r2SCAN run on SmNiSn (No. 62) finished: bulk modulus = 90 GPa
r2SCAN run on Tl4RhRu3O14 (Pmna) finished: bulk modulus = 175 GPa
r2SCAN run on Zr5Al13Ge2 (No. 71) finished: bulk modulus = 112 GPa
r2SCAN run on Mg5Ti2Nb2C3O6 (No. 194) finished: bulk modulus = 203 GPa
r2SCAN run on Li2Si4O9 (No. 15) finished: bulk modulus = 65 GPa
r2SCAN run on Li2Mg30Zn8O39 (No. 115) finished: bulk modulus = 160 GPa
r2SCAN run on Ca3TiO5 (No. 123) finished: bulk modulus = 142 GPa
r2SCAN+rVV10 run on CsCl-type ThTe finished: bulk modulus = 91 GPa [experiment: bulk modulus = 102 GPa (high-pressure X-ray diffraction)]
r2SCAN run on MgBeAl3BO8 (Pmn21) finished: bulk modulus = 203 GPa
r2SCAN run on ε-Zn(OH)2 finished: bulk modulus = 46 GPa
r2SCAN run on Li11Ti24N36 (Pmmm) finished: bulk modulus = 215 GPa
r2SCAN run on CaPr2Y2Pt2Bi (No. 121) finished: bulk modulus = 58 GPa
r2SCAN run on Cu2Ga (No. 160) finished: bulk modulus = 138 GPa
r2SCAN+rVV10 run on ScSbO4 (I41md) finished: bulk modulus = 197 GPa
r2SCAN run on LaBi2O4Cl (P4/mmm) finished: bulk modulus = 70 GPa
r2SCAN run on Sr2MgRuSi2 (No. 129) finished: bulk modulus = 52 GPa